HSE06 run on Cd5SeTe4 (space group R3m) finished: calculated E_g^dir = 1.230 eV; vs expt.: Cd5SeTe4 (alloy, F-43m): band gap 1.43 eV (photoluminescence)
PBEsol run on barium dihydride (space group Pnma) finished: K_0 = 32 GPa
LDA+U run on Hg3ZnSe4 (space group Amm2), at 2 GPa finished: V/N = 25.5 Å3/atom
HSE06 run on Ca4AsSe2Cl (space group I4/mmm) finished: calculated bandgap = 2.30 eV
PBEsol run on In2AsSb (space group P-4m2) (remark: without LO-TO splitting) finished: highest phonon wavenumber at q = 0 (without LO–TO splitting) = 197 cm-1
PBEsol run on Cs3RbCu2P2 (space group Pm), -1.2% biaxial strain in the (100) plane (remark: without LO-TO splitting) finished: highest phonon wavenumber at q = 0 (without LO–TO splitting) = 348 cm-1
r²SCAN run on Ca2N2S (space group C2/c), +1.6% uniaxial strain along [010], other dimensions held (remark: without LO-TO splitting) finished: highest phonon wavenumber at q = 0 (without LO–TO splitting) = 1579 cm-1
rVV10 run on ReNCl4 (space group I4), at 2 GPa finished: lowest q = 0 optical phonon frequency ν_opt (minus sign if imaginary) = 120.9 cm-1